Calculated properties

## ZnS in P3m1, +2% biaxial strain in the (10-10) plane
DFT (LDA) results
computed bandgap energy: 1.71 eV
lab value: unstrained ZnS (β, F-43m): band gap 3.6 eV (0 K)

## Ir10VW in Imm2, No. 44
DFT (r2SCAN) results
heat of formation: -0.25 eV atom⁻¹

## rutile vanadium(IV) oxide, -1.5% [110] uniaxial strain
DFT-PBEsol results
mean density of states in a window of roughly ±0.2 eV centred on E_F: 0.496 states/eV per atom
spin polarisation of the electronic states near the Fermi level: 87.02 %
highest spin moment of any atom: 0.810 μB
energy difference ΔE with respect to the unstrained lattice: 3.375 meV per atom
uniaxial stress (tension positive): -7.431 GPa

## Co7Ti in P-6m2, No. 187, biaxial ε_∥ = +0.75%, (0001) plane
DFT (r2SCAN) results
remark: doubtful
volume per atom: 11.2 Å3/atom

## Pb5S2SeTe2 in I4mm, No. 107
MACE-MPA-0 (machine-learned potential) results
volume per atom: 31.7 Å3/atom

## tungsten(IV) oxide in I41/a, No. 88
WC results
mean density of states in a window of roughly ±0.4 eV centred on E_F: 0.229 states/eV per atom

## SrLi2SiTe4 in I222
hybrid DFT (HSE06) results
volume per atom: 30.0 Å3/atom

## AgHgLiS3SnTe in Cc, No. 9
PET-OMat-S (machine-learned potential) results
heat of formation: -0.38 eV atom⁻¹

## C18H12As4 in P-1, No. 2
r2SCAN+D3(BJ) results
remark: doubtful: the cells may differ in a second way, such as a distortion that only some of them made, so their differences needn't come from the stated change
heat of formation: 0.21 eV atom⁻¹

## IrSn2 in Fm-3m, No. 225, biaxial ε_∥ = +1.5%, (110) plane
MS2 results
volume per atom: 21.3 Å3/atom
lab value: unstrained IrSn2 (Fm-3m): volume 21.22 Å³/atom (diffraction)

## AuBi2LiSe4 in P2/m, No. 10
hybrid DFT (HSE06) results
computed bandgap energy: 0.00 eV

## InNSc2Y in P4/mmm, No. 123
r2SCAN+rVV10 results
volume per atom: 19.2 Å3/atom